Calculated properties

At the DFT (r2SCAN) level, Sr2LiGe2 (P4/mbm, No. 127) shows a modulus of rigidity (G) of 20 GPa and a Young modulus of 50 GPa. At the DFT (r2SCAN) level, A15 V3Si (Pm-3n) shows a modulus of rigidity (G) of 87 GPa and a Young modulus of 228 GPa. As measured, it has a Young's modulus of 213 GPa (ultrasonic). At the DFT (r2SCAN) level, Ta5HfC6 (C2/m, No. 12) shows a modulus of rigidity (G) of 227 GPa and a Young modulus of 553 GPa. At the DFT (r2SCAN) level, SnPd2Lu2 (P4/mbm, No. 127) shows a modulus of rigidity (G) of 36 GPa and a Young modulus of 98 GPa. At the DFT (r2SCAN) level, Hf2GeC (P63/mmc, No. 194) shows a modulus of rigidity (G) of 104 GPa and a Young modulus of 258 GPa. According to DFT (r2SCAN), Dy3Cu4Sn4 (Immm) has a modulus of rigidity (G) of 52 GPa and a Young modulus of 131 GPa. According to r2SCAN+rVV10, InMgPSe (R3m, No. 160) has a modulus of rigidity (G) of 24 GPa and a Young modulus of 64 GPa. At the DFT-PBEsol level, V8ZrIn7O32 (C2/m, No. 12) shows a modulus of rigidity (G) of 40 GPa and a Young modulus of 102 GPa.